Simulation summary

compound	symmetry	case	functional	calculated band-gap energy [eV]	lab value
rhombohedral gallium telluride	No. 166	2D sheet, 2L	DFT-LDA	0.81	GaTe (C2/m): band gap 1.67 eV (nanostructure, 4 layers, room-temperature photoluminescence peak)
(010)-oriented monoclinic AlGaS2Se surface	No. 8	11.2 Å thick	HISS	3.32	-
(110)-oriented cubic AlRhIrMg surface	No. 216	4.3 Å thick	HSE12s	0.00	-
InCuAuY	-	slab model of the (110) surface, ≈10 Å thick, Au → Ag substitution at the outermost Au sites	HSE06 hybrid DFT	0.00	-